{"compound": "AuBr3 (gold bromide)", "space_group": "P-1, no. 2", "system": "under 3 GPa pressure", "method": "HSE06+D3", "lattice constant a [Å]": 6.124, "lattice constant b [Å]": 6.099, "lattice constant c [Å]": 6.540, "density [g/cm³]": 6.675, "mean distance to the nearest neighbour [Å]": 2.415, "shortest distance from Au to its first shell of neighbours [Å]": 2.399}
{"compound": "Ga3AlP2As2", "space_group": "R3m", "system": "+3% biaxial strain in the (11-20) plane", "method": "DFT (PBEsol)", "remark": "doubtful", "static permittivity": 14.2}
{"compound": "ScAuGe (scandium gold germanide)", "space_group": "F-43m, no. 216", "system": "-0.8% uniaxial deformation along [111]", "method": "DFT (LDA)", "energy relative to the unstrained cell [meV/atom]": 0.659, "uniaxial stress, positive in tension [GPa]": -1.327}
{"compound": "Pd4Zn2GaSn", "space_group": "P4/mmm", "method": "PET-OMAD-S (machine-learned potential)", "energy of formation [eV per atom]": -0.56}
{"compound": "ordered AlP0.6As0.4", "space_group": "R3m, no. 160", "method": "BEEF-vdW", "energy of formation [eV per atom]": -0.58}
{"compound": "Ga2AlN3 (gallium aluminum nitride)", "space_group": "P3m1, no. 156", "system": "+3% uniaxial deformation along [0001]", "method": "DD-RSH-CAM", "calculated band gap [eV]": 3.81, "experiment": "Ga2AlN3 (alloy, P63mc): band gap = 4.09 eV (film, photoluminescence peak)"}
{"compound": "NbW3Ni2Al6", "space_group": "R3m", "method": "PET-OMat-S (machine-learned potential)", "bulk modulus [GPa]": 171}
{"compound": "Ba3CdN2O", "space_group": "P4/mmm", "method": "DFT (PBEsol)", "calculated smallest direct gap [eV]": 0.259}